Simulation summary

r²SCAN run on Cs2SnF4 (Cmcm) finished: ΔHf = -2.75 eV per atom
r²SCAN+rVV10 run on LiInSeS (Pna21) finished: net spin moment = 0.00 μB/atom
HSE06 run on Bi1 Ga1 O6 Te1 (P312) finished: computed electronic band gap = 3.67 eV [expt.: band gap = 3.49 eV (298 K, UV-vis diffuse reflectance)]
r²SCAN run on BaSmPt4 (F-43m) finished: modulus of rigidity (G) = 48 GPa, elastic modulus (E) = 129 GPa
r²SCAN+rVV10 run on ordered BeGe0.5Si0.5As2 (Pc), H_i finished: interstitial hydrogen binding energy = -1.67 eV, change in cell volume induced by one extra hydrogen atom = 1.1 Å3, change in total magnetic moment of the cell on adding one H atom = 0.00 μ_B
r²SCAN+rVV10 run on Hf11 Li1 Rb3 Te24 (P-1) finished: mass density = 6.61 g cm⁻³, E_coh per atom = 4.54 eV per atom
band alignment (HSE06, as a correction to r²SCAN) run on Ca2HfGeO6 (P21/c), (001) surface, against: GaAs (remark: from the mean of two faces 1.8 eV apart; about 1.4 eV less on a face of like energy) finished: HSE06 conduction band offset relative to GaAs = 3.78 eV
HSE06 run on half-Heusler TiPtSn finished: computed electronic band gap = 1.33 eV
r²SCAN+rVV10 run on As1 Nb4 Se1 (Pmma) finished: computed electronic band gap = 0.00 eV
r²SCAN run on Cd2 Pt5 U1 (P4/mmm) finished: mean atomic volume = 17.5 A^3/atom
HSEsol run on Ag16Cd7PdSi8Se24S8 (Cm) finished: net spin moment = 0.00 μB/atom
r²SCAN run on Nb1 Ni5 (F-43m) finished: modulus of rigidity (G) = 112 GPa, elastic modulus (E) = 289 GPa
r²SCAN run on CdZnF4 (I41/a) finished: mass density = 5.69 g cm⁻³, energy relative to competing phases = 22 meV per atom, E_coh per atom = 3.53 eV per atom
PBEsol run on F42 Pb1 Pd7 Zn6 (R-3) finished: compression modulus = 33 GPa
r²SCAN run on Al1 Hf2 Re3 (P6_3/mmc), (0001) surface (remark: on (0001), with the saddle 0.90 eV below the gas) finished: dissociative adsorption barrier of gas-phase H2O (r2SCAN) = 0.00 eV
HSE06 run on Ga1 Te2 Tl1 (C2/c) finished: computed smallest direct gap = 0.91 eV, computed fundamental gap including spin–orbit effects = 0.69 eV [expt.: Ga1 Te2 Tl1 (I4/mcm): band gap = 0.84 eV (thermal gap from electrical transport)]
revTPSS run on B2 Ga1 Mo2 (Pmmn) finished: mass density = 8.57 g cm⁻³, density of states at the Fermi level = 0.24 per eV per atom
r²SCAN run on Ga1 Ir1 La1 (Pnma) finished: net spin moment = 0.00 μB/atom
r²SCAN+U run on Mg1 O7 V3 (Pnma) finished: compression modulus = 80 GPa
r²SCAN+rVV10 run on I1 Nd1 S1 (Pca2_1), (010) surface finished: surface energy σ = 0.36 J/m²
r²SCAN run on La2Tm3Ru2 (C2/c), (100) surface finished: E_vac − EF = 2.85 eV
the study of doping limits (r²SCAN+rVV10, against HSE06's band edges) run on PtSnTe (Pca21) finished: p-type Fermi-level pinning energy above the valence-band maximum = -0.39 eV, n-type pinning energy below the CBM = -0.82 eV
HSE06 run on In1 Li1 Mg6 S8 (Fm-3m) finished: computed electronic band gap = 2.89 eV
r²SCAN run on Al4 O11 Y4 (P1) (remark: no self-trapped carrier was found) finished: STH binding energy = 0.00 eV